According to r2SCAN, Li4SnS4 (space group Pnma) has a calculated minimum direct band gap of 2.87 eV. Measurements on it find a band gap of 3.54 eV (orthorhombic).
At the r2SCAN+rVV10 level, CuAlBr4 (space group P-42c, No. 112) shows a calculated minimum direct band gap of 2.84 eV. As measured, CuAlBr4 (P-42c) has an optical gap of 4.39 eV (powder, diffuse reflectance onset).
According to HSE06, K2UTiO6 (space group C2/m, No. 12) has a calculated minimum direct band gap of 3.69 eV.
According to HSE06, MgSn2WO6 (space group R3m) has a calculated minimum direct band gap of 3.20 eV, a mass per unit volume of 6.80 g/cc and a formation energy ΔEcp relative to the most competing phases of 158 meV/atom.